DFT results

crystal & symmetry & functional & result & observed \\
\hline
Na3BP2 & P21/c & r²SCAN+rVV10 & modulus of rigidity (G) 10 GPa; Young's modulus E 28 GPa & - \\
MnFeB3 & Cmcm & DFT (r2SCAN) & net magnetization 0.00 μB per atom & - \\
K2LiSb & Cmcm & r²SCAN+rVV10 & modulus of rigidity (G) 9 GPa; Young's modulus E 24 GPa & - \\
2H-molybdenum ditelluride & - & r²SCAN+rVV10 & E_f -0.31 eV atom⁻¹ & MoTe2 (P21/m): formation enthalpy -84 kJ/mol (powder, 298.15 K, quoted from O'Hare and Hope) \\